* YIn3Al2N6 [Cm]: r2SCAN hole mass (harmonic mean over directions) 1.187 m_e
* ZrSiC2 [P3m1]: MACE-MPA-0 (machine-learned potential) (remark: without LO-TO splitting) highest zone-center phonon 712 cm-1
* Cs3KAg2As2 [Pm]: PET-OMat-S (machine-learned potential) lowest optical phonon at the zone centre (negative if imaginary) 36.71 cm⁻¹
* B2 CoAl [Pm-3m]: PBE (remark: doubtful) bulk modulus 180 GPa [measured: bulk modulus 162 GPa]
* CoNiGeSi [Pmc2_1], +3% [100] uniaxial strain, lateral dimensions fixed: r2SCAN calculated band gap 0.00 eV
* La4V6O19 [C2]: PBE+U volume 12.3 Å³/atom
* ordered Sc0.4In0.4Ga0.2N [R3m]: PBEsol hole mass (harmonic mean over directions) 0.451 m_e
* YC2 [P6/mmm]: PW91 density of states within about 0.2 eV of the Fermi level 0.457 states/eV per atom
* cubic CsHgCl3 [Pm-3m]: PET-OMat-S (machine-learned potential) formation energy -1.34 eV/atom
* Si5Ge7 [C2]: LDA (remark: doubtful: it includes the strain energy of another functional's geometry) formation energy 0.15 eV/atom
* SrZn2Ag [P4/mmm]: PBEsol density of states within about 0.2 eV of the Fermi level 0.529 states/eV per atom, mean Fermi velocity 5.129 10⁵ m/s, shear modulus (Hill average) 18.42 GPa, Young's modulus (Hill average) 49.20 GPa, elastic constant C11 54.78 GPa, elastic constant C12 45.28 GPa
* InGaSSe [P-6m2], at 4 GPa: r²SCAN0 calculated smallest direct gap 2.650 eV